Simulation summary

Crystal & Space group & Case & Method & Remark & Result & experiment \\
\hline
cubic Li$_3$NbS$_4$ & P$\bar{4}$3m, No. 215 & - & DFT (PBE) & - & Poisson's ratio (Hill) 0.257; longitudinal wave speed c$_L$ in a polycrystal 3.419 km s⁻¹; polycrystalline shear wave velocity 1.955 km s⁻¹; Debye characteristic temperature from elastic data 211.8 K & - \\
cubic VN (vanadium nitride) & Fm$\bar{3}$m, No. 225 & - & DFT (PBEsol) & - & Poisson's ratio (Hill) 0.284; longitudinal wave speed c$_L$ in a polycrystal 9.519 km s⁻¹; polycrystalline shear wave velocity 5.231 km s⁻¹; Debye characteristic temperature from elastic data 852.5 K & Debye temperature 420 K (B1, calorimetric, computed per mole of metal atoms only, low-temperature specific heat); VN (Fm-3m): Poisson's ratio 0.256 (film, VRH average of measured elastic constants) \\
LiF (lithium fluoride) & - & - & DFT (PBEsol) & - & Poisson's ratio (Hill) 0.209; longitudinal wave speed c$_L$ in a polycrystal 7.383 km s⁻¹; polycrystalline shear wave velocity 4.478 km s⁻¹; Debye characteristic temperature from elastic data 736.0 K & Poisson's ratio 0.216 (rock salt, 295 K, adiabatic, Hill average from single-crystal constants, ultrasonic pulse), longitudinal speed of sound 7.203 km/s (rock salt, 297 K, adiabatic, Hill average from single-crystal constants, resonance), transverse speed of sound 4.31 km/s, Debye temperature 732 K (calorimetric, low-temperature specific heat) \\
galena (PbS) & Fm-3m & - & r2SCAN+rVV10 & - & Poisson's ratio (Hill) 0.271; longitudinal wave speed c$_L$ in a polycrystal 3.781 km s⁻¹; polycrystalline shear wave velocity 2.119 km s⁻¹; Debye characteristic temperature from elastic data 236.8 K & Poisson's ratio 0.27 (polycrystal), longitudinal speed of sound 3460 m/s, or 3.46 km/s (NaCl type), transverse speed of sound 1910 m/s (NaCl type), Debye temperature 229 K (from elastic constants) \\
W (tungsten) & - & - & DFT (PBE) & - & Poisson's ratio (Hill) 0.291; longitudinal wave speed c$_L$ in a polycrystal 5.142 km s⁻¹; polycrystalline shear wave velocity 2.793 km s⁻¹; Debye characteristic temperature from elastic data 367.8 K & Poisson's ratio 0.28 (bcc), longitudinal speed of sound 5180 m/s (298 K, annealed), transverse speed of sound 2870 m/s (bcc), Debye temperature 315 K (average value) \\
cubic hafnium oxide & - & - & DFT (PBEsol) & - & Poisson's ratio (Hill) 0.333; longitudinal wave speed c$_L$ in a polycrystal 5.791 km s⁻¹; polycrystalline shear wave velocity 2.899 km s⁻¹; Debye characteristic temperature from elastic data 439.9 K & HfO2 (P21/c): Debye temperature 484 K (polycrystal, from elastic constants, from sonic-resonance elastic moduli); HfO2 (phase not stated): Poisson's ratio 0.25 (bulk value) \\
antiperovskite rubidium auride oxide & - & - & SCAN & - & Poisson's ratio (Hill) 0.265; longitudinal wave speed c$_L$ in a polycrystal 2.655 km s⁻¹; polycrystalline shear wave velocity 1.500 km s⁻¹; Debye characteristic temperature from elastic data 154.6 K & - \\
cubic Cs$_2$LiGaCl$_6$ & Fm$\bar{3}$m, No. 225 & - & DFT (PBE) & - & Poisson's ratio (Hill) 0.341; longitudinal wave speed c$_L$ in a polycrystal 2.986 km s⁻¹; polycrystalline shear wave velocity 1.467 km s⁻¹; Debye characteristic temperature from elastic data 162.2 K & - \\
diamond cubic tin & - & - & DFT-LDA & - & Poisson's ratio (Hill) 0.247; estimated Vickers hardness (empirical correlation) 4.199 GPa; longitudinal wave speed c$_L$ in a polycrystal 3.720 km s⁻¹; polycrystalline shear wave velocity 2.156 km s⁻¹; Debye characteristic temperature from elastic data 222.2 K & Debye temperature 210 K (gray); Sn (I41/amd): Poisson's ratio 0.36, longitudinal speed of sound 3.32 km/s (polycrystal, 295 K), transverse speed of sound 1.67 km/s (293 K, isotropic solid); Sn (bct, I41/amd): Vickers hardness 5 kgf/mm², or 0.049 GPa (annealed) \\
B1 lithium chloride & - & - & SCAN & - & Poisson's ratio (Hill) 0.224; longitudinal wave speed c$_L$ in a polycrystal 5.790 km s⁻¹; polycrystalline shear wave velocity 3.453 km s⁻¹; Debye characteristic temperature from elastic data 445.2 K & Poisson's ratio 0.248 (NaCl structure, polycrystal, 298 K, Voigt-Reuss-Hill average of single-crystal constants, from single-crystal elastic constants), longitudinal speed of sound 5.17 km/s (rock salt, 300 K, Hill average of single-crystal constants, ultrasonic pulse), transverse speed of sound 3.058 km/s (298 K), Debye temperature 422 K (calorimetric, limit T to 0 K) \\
cubic LiAlF$_4$ (lithium tetrafluoroaluminate) & P$\bar{4}$3m, No. 215 & - & DFT (PBEsol) & - & Poisson's ratio (Hill) 0.352 & - \\
cubic TiSiO$_4$ (titanium orthosilicate) & F$\bar{4}$3m, No. 216 & - & DFT (PBE) & - & Poisson's ratio (Hill) 0.392; longitudinal wave speed c$_L$ in a polycrystal 8.871 km s⁻¹; polycrystalline shear wave velocity 3.736 km s⁻¹; Debye characteristic temperature from elastic data 456.3 K & - \\
rock-salt GaN & Fm-3m & - & WC & - & Poisson's ratio (Hill) 0.222; longitudinal wave speed c$_L$ in a polycrystal 8.138 km s⁻¹; polycrystalline shear wave velocity 4.867 km s⁻¹; Debye characteristic temperature from elastic data 755.2 K & GaN (P63mc): Poisson's ratio 0.183 (298 K), longitudinal speed of sound 7.8 km/s (from the single-crystal elastic constants), transverse speed of sound 4.444 km/s (single crystal, average of measured single-crystal elastic constants); GaN (wurtzite, P63mc): Debye temperature 600 K \\
rock-salt titanium carbide & - & - & DFT (PBE) & - & Poisson's ratio (Hill) 0.210; longitudinal wave speed c$_L$ in a polycrystal 10.01 km s⁻¹; polycrystalline shear wave velocity 6.061 km s⁻¹; Debye characteristic temperature from elastic data 920.2 K & Poisson's ratio 0.191, longitudinal speed of sound 10.03 km/s (298 K), transverse speed of sound 6.1 km/s (ceramic, 96% dense, pulse-echo ultrasonic), Debye temperature 940 K (from elastic constants, per gram-atom basis, average or preferred value) \\
cubic perovskite magnesium titanate & - & - & PBE+U & - & Poisson's ratio (Hill) 0.293; longitudinal wave speed c$_L$ in a polycrystal 9.153 km s⁻¹; polycrystalline shear wave velocity 4.951 km s⁻¹; Debye characteristic temperature from elastic data 732.6 K & MgTiO3 (R-3): Debye temperature 687 K (from elastic constants, from the density and sound velocities measured by Liebermann); MgTiO3 (ilmenite structure, R-3): longitudinal speed of sound 8.38 km/s (polycrystal), transverse speed of sound 4.49 km/s (polycrystal) \\
cubic MgPbAl$_4$O$_8$ & F$\bar{4}$3m, No. 216 & - & DFT (PBEsol) & - & Poisson's ratio (Hill) 0.378; longitudinal wave speed c$_L$ in a polycrystal 6.696 km s⁻¹; polycrystalline shear wave velocity 2.970 km s⁻¹; Debye characteristic temperature from elastic data 452.5 K & - \\
NbN & Fm-3m & - & DFT (PBE) & - & Poisson's ratio (Hill) 0.310; longitudinal wave speed c$_L$ in a polycrystal 7.706 km s⁻¹; polycrystalline shear wave velocity 4.046 km s⁻¹; Debye characteristic temperature from elastic data 609.4 K & Poisson's ratio 0.26 (sound velocity), Debye temperature 363 K (calorimetric, heat capacity); NbN (hexagonal epsilon-NbN, P63/mmc): longitudinal speed of sound 8.77 km/s (ceramic, 300 K, ultrasonic interferometry), transverse speed of sound 4.91 km/s (ceramic, 300 K, ultrasonic interferometry) \\
cubic zinc sulfide & - & - & DFT-LDA & - & Poisson's ratio (Hill) 0.311; longitudinal wave speed c$_L$ in a polycrystal 5.610 km s⁻¹; polycrystalline shear wave velocity 2.938 km s⁻¹; Debye characteristic temperature from elastic data 368.9 K & Poisson's ratio 0.29 (sphalerite, CVD material), longitudinal speed of sound 5.38 km/s (sphalerite), transverse speed of sound 2.56 km/s (sphalerite), Debye temperature 350 K (zinc blende, from elastic constants) \\
cubic ScPtSb & F$\bar{4}$3m, No. 216 & at the lattice parameters of ScNiSb & DFT (PBEsol) & - & Poisson's ratio (Hill) 0.350; longitudinal wave speed c$_L$ in a polycrystal 5.455 km s⁻¹; polycrystalline shear wave velocity 2.618 km s⁻¹; Debye characteristic temperature from elastic data 332.9 K & - \\
fcc cobalt & - & - & DFT (PBE) & doubtful & Poisson's ratio (Hill) 0.295; longitudinal wave speed c$_L$ in a polycrystal 6.231 km s⁻¹ & Poisson's ratio 0.337 (β (fcc), 298 K); Co (P63/mmc): longitudinal speed of sound 5.88 km/s (293 K) \\
Ru & Fm-3m & - & DFT (PBEsol) & - & Poisson's ratio (Hill) 0.251; longitudinal wave speed c$_L$ in a polycrystal 7.002 km s⁻¹; polycrystalline shear wave velocity 4.036 km s⁻¹; Debye characteristic temperature from elastic data 562.3 K & Ru (A3, P63/mmc): Debye temperature 580 K; Ru (P63/mmc): longitudinal speed of sound 6530 m/s, or 6.53 km/s, transverse speed of sound 3.93 km/s (single crystal, 295 K); Ru (hcp, P63/mmc): Poisson's ratio 0.25 \\
AuCu3-type YIn3 & Pm-3m & - & r2SCAN meta-GGA & - & Poisson's ratio (Hill) 0.298; longitudinal wave speed c$_L$ in a polycrystal 3.660 km s⁻¹; polycrystalline shear wave velocity 1.962 km s⁻¹; Debye characteristic temperature from elastic data 224.2 K & - \\
GeSnO3 & Pm-3m & - & DFT (PBE) & - & Poisson's ratio (Hill) 0.277; longitudinal wave speed c$_L$ in a polycrystal 6.345 km s⁻¹; polycrystalline shear wave velocity 3.523 km s⁻¹; Debye characteristic temperature from elastic data 490.1 K & - \\
NaPb3 & Pm-3m & - & AM05 & - & Poisson's ratio (Hill) 0.345; longitudinal wave speed c$_L$ in a polycrystal 2.282 km s⁻¹; polycrystalline shear wave velocity 1.110 km s⁻¹; Debye characteristic temperature from elastic data 120.5 K & - \\
GaP & F-43m & on the lattice of InP & LAK & - & Poisson's ratio (Hill) 0.014; longitudinal wave speed c$_L$ in a polycrystal 4.954 km s⁻¹; polycrystalline shear wave velocity 3.477 km s⁻¹; Debye characteristic temperature from elastic data 376.0 K & unstrained GaP (cubic, F-43m): Debye temperature 445 K (300 K); unstrained GaP (zincblende, F-43m): Poisson's ratio 0.307 \\
cubic Zr$_3$NbC$_4$ & Pm$\bar{3}$m, No. 221 & - & DFT (PBEsol) & - & Poisson's ratio (Hill) 0.208; longitudinal wave speed c$_L$ in a polycrystal 8.471 km s⁻¹; polycrystalline shear wave velocity 5.144 km s⁻¹; Debye characteristic temperature from elastic data 733.9 K & - \\
cubic BaSnO3 & Pm-3m & - & DFT-LDA & - & Poisson's ratio (Hill) 0.242; longitudinal wave speed c$_L$ in a polycrystal 6.404 km s⁻¹; polycrystalline shear wave velocity 3.734 km s⁻¹; Debye characteristic temperature from elastic data 515.6 K & Poisson's ratio 0.221 (polycrystal, 95% dense, ultrasonic pulse-echo), longitudinal speed of sound 6373 m/s (cubic, ceramic, ultrasonic pulse-echo), transverse speed of sound 3814 m/s (cubic, ceramic, ultrasonic pulse-echo), Debye temperature 522 K (cubic, ceramic, from elastic constants) \\
Hf3SnO8 & P-43m & - & DFT (PBE) & - & Poisson's ratio (Hill) 0.414; longitudinal wave speed c$_L$ in a polycrystal 5.338 km s⁻¹; polycrystalline shear wave velocity 2.046 km s⁻¹; Debye characteristic temperature from elastic data 308.5 K & - \\
elpasolite cesium sodium scandium chloride & - & - & DFT (PBE) & - & Poisson's ratio (Hill) 0.262; longitudinal wave speed c$_L$ in a polycrystal 3.342 km s⁻¹; polycrystalline shear wave velocity 1.897 km s⁻¹; Debye characteristic temperature from elastic data 201.4 K & - \\
c-sodium tetraselenophosphate & - & - & DFT-LDA & - & Poisson's ratio (Hill) 0.363; longitudinal wave speed c$_L$ in a polycrystal 3.163 km s⁻¹; polycrystalline shear wave velocity 1.466 km s⁻¹; Debye characteristic temperature from elastic data 174.3 K & - \\
cubic AgAu$_7$ & Fm$\bar{3}$m, No. 225 & - & DFT (PBE) & - & Poisson's ratio (Hill) 0.408; longitudinal wave speed c$_L$ in a polycrystal 3.132 km s⁻¹; polycrystalline shear wave velocity 1.234 km s⁻¹; Debye characteristic temperature from elastic data 159.0 K & - \\
L12 ScIn$_3$ & - & - & DFT (PBE) & - & Poisson's ratio (Hill) 0.332; longitudinal wave speed c$_L$ in a polycrystal 3.492 km s⁻¹; polycrystalline shear wave velocity 1.750 km s⁻¹; Debye characteristic temperature from elastic data 204.1 K & - \\